Calculated properties

X2 phase yttrium oxyorthosilicate
functional: DD-RSH-CAM with spin-orbit coupling
offset of the lowest direct gap above the band gap calculated with DD-RSH-CAM: 0.00 eV

Ba5(BO3)3F (Pnma)
functional: r2SCAN
crystal density: 5.02 g/cm^3
energy above the convex hull of competing phases: -16 meV per atom
crystal binding energy relative to isolated atoms: 6.21 eV per atom

BaCaCl4 (P2/c)
functional: r²SCAN+rVV10
net magnetic moment μ: 0.00 μB/atom

Pt$_{2}$Te (#194), O interstitial (O$_{\mathrm{i}}$)
functional: r2SCAN
remark: sensitive to the k-mesh
binding energy E$_{b}$ of one inserted O atom: -0.43 eV

CuMg$_{3}$V$_{16}$O$_{36}$ (#1)
functional: r²SCAN+U
crystal density: 3.91 g/cm^3
energy above the convex hull of competing phases: 69 meV per atom

LuOI (lutetium oxide iodide) (#129), start: r²SCAN, carriers: holes
functional: G0W0@r²SCAN
G0W0 hole effective mass along the lightest direction: 0.62 m₀
maximum directional hole effective mass (G₀W₀): 1.64 m₀
assured hole DOS mass m$_{dh}$ from single-shot GW: 0.81 m₀
G0W0 Fermi surface complexity factor for holes: 1.3
assured hole Fermi-surface complexity factor N$_{v}$*K* at the G₀W₀ level: 1.1

Ba$_{8}$Ca$_{7}$La$_{8}$Bi$_{8}$ZnO$_{48}$ (#12)
functional: r²SCANh
ΔH$_{f}$: -2.56 eV per atom

MgSnO$_{3}$ (magnesium metastannate) (#161)
functional: r²SCAN+rVV10
cell volume per atom: 11.0 Å3/atom

CoNi$_{7}$Si$_{8}$ (#6)
functional: r2SCAN
cell volume per atom: 11.8 Å3/atom

cubic titanium disulphide(100) slab (#227)
functional: r2SCAN
ΔE$_{ads}$ of undissociated H$_{2}$ at the r²SCAN level: -0.11 eV

Sb$_{4}$(TeO$_{4}$)(PO$_{4}$)$_{3}$ (#8)
functional: vdW-DF-cx
cell volume per atom: 14.4 Å3/atom

KAg$_{15}$Al$_{16}$Te$_{8}$Se$_{24}$ (#1)
functional: HSEsol
net magnetic moment μ: 0.00 μB/atom

Mo3B2 (P4/mbm), dilute Si solute
functional: r2SCAN
solution energy of Si relative to its pure element: 0.18 eV
solution energy of Si at the solubility limit: 1.49 eV
misfit volume of Si: 7.6 Å^3

Ba2In5As5 (Pnma)
functional: r²SCAN+rVV10
ΔH$_{f}$: -0.74 eV per atom

Y3Pd4 (R-3), (41-50) surface
functional: r2SCAN
WF: 3.35 eV

Be$_{7}$NiAl$_{8}$Si$_{8}$N$_{24}$ (#1)
functional: r2SCAN
cell volume per atom: 9.2 Å3/atom

CePdSb (P63/mmc), (11-24) surface
functional: r2SCAN
surface energy: 0.86 J m-2

ordered MgTe$_{0.8}$Se$_{0.2}$ (#156), As-for-Se substitution (As$_{\mathrm{Se}}$)
functional: the study of a defect (r²SCAN+rVV10, against HSE06's band edges, with one trapped carrier's self-interaction removed)
energy of formation of the defect with the Fermi energy at the gap centre, in the growth limit that favours it: 0.52 eV

SbB$_{3}$O$_{6}$ (#5), wavelength: 546
functional: HSE06 with independent particles, at long wavelengths
static refractive index (HSE06, independent-particle approximation): 1.78
Δn(ω→0) (IPA on HSE06 bands): 0.146

Sr$_{2}$GaTaO$_{6}$ (strontium gallium tantalate) (#127)
functional: HSE06
cell volume per atom: 12.3 Å3/atom
measured: Sr2GaTaO6 (I4/m): volume = 12.27 Å³/atom (298 K, diffraction)

Sc$_{2}$TeS$_{2}$ (#71)
functional: HSE06 with spin-orbit coupling
computed band gap E$_{g}$: 1.43 eV

Sr$_{16}$MnV$_{7}$O$_{32}$ (#47)
functional: r²SCAN+U
cell volume per atom: 13.2 Å3/atom

Hf$_{3}$SnO$_{8}$ (#121)
functional: r2SCAN
crystal density: 9.65 g/cm^3
energy above the convex hull of competing phases: 68 meV per atom
crystal binding energy relative to isolated atoms: 7.01 eV per atom

Sr2NiMoO6 (I4/m)
functional: r²SCAN+U
largest atomic magnetic moment: 1.70 Bohr magnetons
magnetization: 0.00 T
FM stabilisation energy against the most favourable competing order: -17 meV per magnetic atom
measured: ordered moment = 1.88 μB (for Ni, 20 K, neutron powder diffraction)

Cd$_{3}$Ga$_{2}$Te$_{6}$ (#5)
functional: G0W0@r²SCAN (with r²SCAN's spin-orbit coupling added)
computed G0W0+SOC direct band gap: 1.55 eV
computed direct QP gap minus fundamental QP gap (G_0W_0, SOC included): 0.00 eV

GdPt$_{2}$Sn (#194)
functional: r2SCAN
remark: the magnetic order is undecided
net magnetic moment μ: 1.80 μB/atom

SrPtCd2 (Cmcm)
functional: r²SCAN+rVV10
net magnetic moment μ: 0.00 μB/atom

H-phase Ti$_{2}$AlN
functional: r²SCAN+rVV10
shear modulus: 132 GPa
Young's modulus (Y): 315 GPa
measured: shear modulus = 112 GPa (ultrasonic pulse echo), Young's modulus = 277 GPa (211 MAX phase)

LaAg (Pm-3m), (221) surface
functional: LDA
remark: perhaps lowered by a distortion
surface energy: 1.02 J m-2

YMnSi (#62)
functional: r2SCAN
ΔE for the lowest-energy site swap of two unlike atoms: 2.17 eV

HoFe4Al8 (No. 139)
functional: r2SCAN
average formation energy E$_{f}$ for a vacancy set: 1.91 eV

Sr$_{7}$Nb$_{6}$O$_{21}$ (#148)
functional: r2SCAN
net magnetic moment μ: 0.00 μB/atom